DFT results

Ba3Sn2P4 [P21/c]
functional: DFT-HSE06
computed min. direct gap: 1.46 eV
computed E_gap with SO coupling: 1.36 eV

CaHgO2 (calcium mercury oxide) [R-3m]
functional: HSE06+D3
computed min. direct gap: 4.21 eV
computed E_gap with SO coupling: 3.71 eV
density ρ: 6.75 g/cc
formation energy with respect to competing phases: -86 meV/atom

Rb6Si10O23 [Amm2]
functional: DFT-HSE06
computed min. direct gap: 6.37 eV

lanthanum copper oxyselenide (LaCuOSe) [P4/nmm]
functional: DFT-HSE06
computed min. direct gap: 2.71 eV
computed E_gap with SO coupling: 2.62 eV
lab value: band gap = 2.8 eV (powder, diffuse reflectance absorption edge)

TlBi3O4Cl2 [P4/mmm]
functional: DFT-HSE06
computed min. direct gap: 2.49 eV

rubidium dititanate (Rb2Ti2O5) [C2/m]
functional: DFT-HSE06
computed min. direct gap: 5.27 eV
computed E_gap with SO coupling: 5.26 eV
density ρ: 3.84 g/cc
formation energy with respect to competing phases: -17 meV/atom

defect chalcopyrite mercury gallium telluride [I-4]
functional: DFT-HSE06
computed min. direct gap: 1.47 eV

HfSnO4 [Cmmm]
functional: DFT-HSE06
computed min. direct gap: 4.11 eV

ordered ZnTe0.2Se0.8 [I-4m2]
functional: DFT-HSE06
computed min. direct gap: 2.13 eV

La3PaO7 [Cmcm]
functional: DFT-HSE06
computed min. direct gap: 4.87 eV
density ρ: 7.04 g/cc
formation energy with respect to competing phases: 7 meV/atom

Ba5SnIr4O18 [P1]
functional: DFT-HSE06
computed min. direct gap: 0.90 eV

AlGePo [P-3m1]
functional: DFT-HSE06
computed min. direct gap: 0.88 eV
computed E_gap with SO coupling: 0.57 eV

In5As3Se3 [Pmm2]
functional: DFT-HSE06
computed min. direct gap: 0.87 eV
computed E_gap with SO coupling: 0.84 eV

alpha-alumina
functional: DFT-HSE06
computed min. direct gap: 7.83 eV
lab value: band gap = 9.6 eV (XPS valence edge plus core-level electron energy loss onset)

CsTlO2 (cesium thallium oxide) [P63/mmc]
functional: DFT-HSE06
computed min. direct gap: 2.29 eV

SrCuScSe3 (strontium copper scandium selenide) [Cmcm]
functional: DFT-HSE06
computed min. direct gap: 1.82 eV
computed E_gap with SO coupling: 1.46 eV

Bi4Te5Se [C2/m]
functional: DFT-HSE06
computed min. direct gap: 0.38 eV

Ca2ThHf6O16 (calcium thorium hafnium oxide) [R-3]
functional: DFT-HSE06
computed min. direct gap: 6.01 eV
computed E_gap with SO coupling: 5.85 eV

ordered Hg0.75Zn0.25Se [I-42m]
functional: r2SCANh
computed min. direct gap: 0.35 eV
density ρ: 7.43 g/cc
formation energy with respect to competing phases: 7 meV/atom

KCdCl3 [Pnma]
functional: DFT-HSE06
computed min. direct gap: 5.20 eV
computed E_gap with SO coupling: 5.03 eV

TlCu3S2 (thallium copper sulfide) [C2/m]
functional: DFT-HSE06
computed min. direct gap: 1.36 eV
computed E_gap with SO coupling: 1.03 eV

cesium antimony bromide (Cs3Sb2Br9) [P-3m1]
functional: DFT-HSE06
computed min. direct gap: 2.38 eV
lab value: band gap = 2.36 eV (trigonal)

cesium strontium chloride (CsSrCl3) [Pnma]
functional: DFT-HSE06
computed min. direct gap: 6.81 eV

Ca2PtN2 (calcium platinum nitride) [Immm]
functional: DFT-HSE06
computed min. direct gap: 1.54 eV